Simulation summary

## triclinic Mo2Zr2I5Cl9 (space group P1)
r2SCAN+U results
atomic volume: 35.8 Å³/atom

## cubic AuCsI2 (space group Pa-3), nonmagnetic calculation
GGA-PBE results
atomic volume: 56.5 Å³/atom

## triclinic NaSbBF7 (space group P1)
GGA-PBE results
atomic volume: 19.5 Å³/atom

## orthorhombic AgMnLi3As2 (space group I212121)
r²SCAN results
atomic volume: 16.6 Å³/atom

## CdCO3 (space group R3m)
r²SCAN results
atomic volume: 11.0 Å³/atom
measured: CdCO3 (R-3c): volume 11.39 Å³/atom (diffraction)

## BaYb4O5 (space group I4/m)
r²SCAN results
atomic volume: 15.1 Å³/atom

## hexagonal TcTiSi (space group P-62m)
r²SCAN results
atomic volume: 14.2 Å³/atom

## orthorhombic caesium cadmium bromide (space group Pnma)
HSEsol results
atomic volume: 33.3 Å³/atom
measured: CsCdBr3 (P63mc): volume 34.87 Å³/atom (293 K, diffraction)

## trigonal LaTlSe2 (space group P-3m1)
HSE results
atomic volume: 32.9 Å³/atom

## LiAgF4 (space group C2/m), no spin
r²SCAN results
atomic volume: 12.2 Å³/atom

## hexagonal Pt3ScB2 (space group P6/mmm), nonmagnetic calculation
r²SCAN results
atomic volume: 13.5 Å³/atom

## monoclinic MnNiK2Cl6 (space group P21/c)
r2SCAN+U+rVV10 results
atomic volume: 23.0 Å³/atom

## rock-salt bismuth monoselenide
r2SCAN+rVV10 results
atomic volume: 28.3 Å³/atom
measured: volume 26.87 Å³/atom (diffraction)

## triclinic Cr5F12 (space group P-1)
r²SCAN results
atomic volume: 13.0 Å³/atom

## C3N3Cl3 (space group C2/c)
r2SCAN+D4 results
atomic volume: 17.4 Å³/atom
measured: C3N3Cl3 (Pmmn): volume 21.63 Å³/atom (diffraction)

## YbPd2 (space group Fd-3m)
r²SCAN results
atomic volume: 18.5 Å³/atom

## tetragonal CuMn2ThGe (space group I4mm)
r²SCAN results
atomic volume: 18.6 Å³/atom

## Cs2PdAs2 (space group Cmcm), no spin
r2SCAN+rVV10 results
atomic volume: 33.1 Å³/atom

## Sc3ZrAl2Si4 (space group Amm2)
r²SCAN results
atomic volume: 17.2 Å³/atom

## rhombohedral La5Te4Br2 (space group R-3m)
vdW-DF3-opt2 results
atomic volume: 33.5 Å³/atom

## Na2PbCdS4 (space group I-4)
r²SCAN results
atomic volume: 27.6 Å³/atom

## Rb2C6I (space group P-3m1)
r²SCAN results
atomic volume: 19.1 Å³/atom

## hexagonal V2KCsF6 (space group P63/mmc)
r2SCAN+U results
atomic volume: 15.9 Å³/atom

## monoclinic TlSiTe2 (space group P21/c)
r²SCAN results
atomic volume: 36.7 Å³/atom

## Tl4SnSe3S (space group Cc)
r2SCAN+rVV10 results
atomic volume: 30.1 Å³/atom

## rhombohedral thallium cobalt trichloride (space group R-3c)
HSE results
atomic volume: 23.8 Å³/atom

## Ta3RhB4 (space group C2/m)
GGA-PBE results
atomic volume: 11.0 Å³/atom

## VWB3 (space group Cmcm)
GGA-PBE results
atomic volume: 8.9 Å³/atom

## YZrTaO6 (space group C2/c)
r²SCAN results
atomic volume: 12.7 Å³/atom

## double perovskite Cs2AgInBr6 (space group Fm-3m)
optB86b-vdW results
atomic volume: 33.3 Å³/atom

## orthorhombic CuLuBaSeS2 (space group Cmcm)
HSE results
atomic volume: 23.9 Å³/atom

## rhombohedral RbInSe2O8 (space group R-3)
HSE results
atomic volume: 16.9 Å³/atom